Within evGW0@r2SCAN, AlLaSe2 (Cm) (at a pressure of 1.5 GPa) (remark: doubtful) is found to have a calculated smallest direct gap of 1.948 eV.
Within PBEsol, In5Al2Sb7 (I-4m2) (on the lattice of Ga5Al2Sb7) is found to have a calculated smallest direct gap of 0.492 eV.
tetragonal TlSe (I4/mcm) was studied in r2SCAN, where its calculated smallest direct gap equals 0.974 eV. Measurements on TlSe (I4/mcm) find a smallest direct gap of 0.99 eV (in the basal plane, polarised optical measurement).
BaCu2O2 (I41/amd) (biaxially strained by +1.5% in the (110) plane) was studied in HSE06, where its calculated smallest direct gap equals 2.808 eV, its strain energy per atom equals 2.290 meV atom⁻¹ and its half-trace of the in-plane stress tensor (compression negative) equals 1.586 GPa.